Simulation summary

DFT-PBEsol gives CaHg2Zn2Te5 in R3m (remark: doubtful: the gap is so narrow that the bands may be inverted) a m_e* of 0.04 m_0.
DFT-PBEsol predicts that Nb1 P1 Sb1 W1 in Imm2, orthorhombic has a density of states within about 0.2 eV of the Fermi energy of 0.425 states/eV per atom, an avg. Fermi velocity v_F of 4.675 10⁵ m/s, a G_Hill of 76.48 GPa, a polycrystalline Young's modulus (Hill) of 201.1 GPa, an unscreened plasma energy averaged over polarisation directions of 3.978 eV and a direction-averaged ρλ of 16.35 10⁻¹⁶ Ω m².
B3LYP predicts that sodium gallate in R-3m, rhombohedral has an optical absorption threshold at 10 per micron of 3.736 eV, a reflectivity R(λ = 589 nm) of 10.02 %, an index of refraction at 589 nm of 1.927, an absorption index k at 589 nm of 0.000, an index of refraction at 193 nm of 1.817 and an absorption index k at 193 nm of 0.504.
TM predicts that B1 aluminum phosphide has an average volume per atom of 15.7 A^3/atom.
DFT (r2SCAN) gives B1 C1 Na1 in P63/mmc, hexagonal a lattice parameter along the a axis of 2.807 angstrom, a c-axis length of 8.313 angstrom, a crystallographic density D_x of 2.682 g/cm3, a mean nearest-neighbor separation of 1.959 angstrom, a shortest C nearest-neighbour distance of 1.621 angstrom and a distance from carbon to the furthest atom in its first coordination sphere of 1.621 angstrom.
DFT-PBEsol gives Cd1 Mg1 P4 Si2 in I-4, tetragonal a bulk modulus B of 80 GPa.
DFT-PBEsol gives Bi1 Ga1 O3 in Cm, monoclinic (at 6 GPa) (remark: doubtful: two programs disagree under PBEsol) a static dielectric constant κ of 98.1.
SOGGA predicts that ruthenium in R-3m, rhombohedral has an average volume per atom of 13.2 A^3/atom. In experiments on Ru (P63/mmc), the volume is 13.55 Å³/atom (diffraction).